DFT results

formula & symmetry & case & functional & remark & maximum zone-center phonon frequency (no LO-TO splitting) [cm^-1] & measured \\
\hline
ordered Mg$_{0.25}$Zn$_{0.75}$S & #215 & - & DFT (r2SCAN) & without LO-TO splitting & 365 & - \\
Ti7MnGe4 & C2/m & +0.8% biaxial strain in the (001) plane & PET-OMAD-S (machine-learned potential) & without LO-TO splitting & 363 & - \\
Li$_{2}$AgPS$_{4}$ & #121 & - & DFT (PBEsol) & without LO-TO splitting & 523 & - \\
RbKSb2S4 & C2 & - & SG4 & without LO-TO splitting & 338 & - \\
IrCo$_{4}$ & #87 & - & DFT (PBEsol) & without LO-TO splitting & 253 & - \\
SnZrCl$_{6}$ & #148 & in the unit cell of SnZrBr$_{6}$ & DFT (r2SCAN) & without LO-TO splitting & 317 & - \\
MgSn$_{8}$ & #139 & in the unit cell of MgIn$_{8}$ & DFT (PBEsol) & without LO-TO splitting & 179 & - \\
SnPbScI$_{7}$ & #8 & - & PET-OMAD-S (machine-learned potential) & without LO-TO splitting & 224 & - \\
Au$_{2}$SiSe$_{3}$ & #9 & - & DFT (r2SCAN) & without LO-TO splitting & 450 & - \\
InNbO$_{4}$ & #30 & -1.2% (001) biaxial strain & DFT (PBEsol) & without LO-TO splitting & 829 & unstrained InNbO4 (P2/c): highest zone-centre phonon = 817 cm⁻¹ (powder, Raman spectroscopy) \\
InPS$_{3}$Se & #1 & - & PET-OMAD-S+D3(BJ) (machine-learned potential) & without LO-TO splitting & 540 & - \\
HgCd4STe4 & R3m & on the lattice of HgZn4STe4 & DFT (PBEsol) & without LO-TO splitting & 311 & - \\